HSE gives HgWO4 (mercury(II) tungstate) (space group #88) a theoretical smallest direct gap of 3.569 eV.
BLYP gives Cs3WO3F3 (space group R3) a theoretical smallest direct gap of 4.272 eV.
HSE gives GaAlSe3 (space group #155) (lattice fixed to that of GaAlS3) a theoretical smallest direct gap of 1.880 eV.
HSE predicts that K2MgGeO4 (space group #82) has a theoretical smallest direct gap of 5.437 eV.
HSE predicts that tetragonal SrTiO3 (space group I4/mcm) (+1% uniaxial strain along [100]) has a theoretical smallest direct gap of 3.312 eV. In the lab, unstrained SrTiO3 (I4/mcm) shows a band gap of 3.2 eV (single crystal, 4.2 K, spectroscopic ellipsometry).
GW (G₀W₀@r2SCAN) gives BeO (space group P42/mnm) (+1% biaxial strain in the (110) plane) a theoretical smallest direct gap of 10.20 eV. In experiments on unstrained BeO (P63mc), the band gap is 10.6 eV.
r²SCAN gives In2Ga3N5 (space group #119) a theoretical smallest direct gap of 0.813 eV. Experimentally, In2Ga3N5 (alloy, P63mc) has a band gap of 2.05 eV (film, optical transmission).
r2SCAN+D4+SOC predicts that In2Ga5P3As4 (space group #160) has a theoretical smallest direct gap of 0.888 eV.
MGGAC gives In2S3 (indium sulphide) (space group #12) ((001) in-plane biaxial strain of +3%, no out-of-plane cell relaxation) a theoretical smallest direct gap of 1.892 eV. In experiments on unstrained In2S3 (β, I41/amd), the smallest direct gap is 2.03 eV (300 K, optical).
r2SCAN+D3(BJ) predicts that Mg2SiO4 (space group Cmc21) (at 20 GPa) has a theoretical smallest direct gap of 6.724 eV. Measurements on Mg2SiO4 (forsterite, Pnma) at ambient pressure find a band gap of 8.8 eV.
GGA-PBEsol predicts that Ca5Au2O8 (space group #139) has a theoretical smallest direct gap of 1.263 eV.
r2SCAN0 predicts that ScO2 (scandium dioxide) (space group #12) (-1.5% uniaxial strain parallel to [100]) has a theoretical smallest direct gap of 6.511 eV.
mTASK gives zircon-type lutetium orthovanadate (space group #141) (-1% uniaxial strain parallel to [110]) a theoretical smallest direct gap of 4.075 eV. Experimentally, unstrained LuVO4 (I41/amd) has a band gap of 3.76 eV (optical absorption).
HSE gives ZnSnSb2 (space group I-42d) a theoretical smallest direct gap of 0.491 eV. As measured, it has a band gap of 0.4 eV (chalcopyrite).
PBE0-1/3 gives c-boron nitride (-1.5% uniaxial strain parallel to [111]) a theoretical smallest direct gap of 12.04 eV. Measurements on BN (hexagonal layered, P63/mmc) find a smallest direct gap of 6.36 eV (film, 300 K, photocurrent excitation spectroscopy).
HSE gives Hg3ZnSe2Te2 (space group Amm2) a theoretical smallest direct gap of 0.205 eV.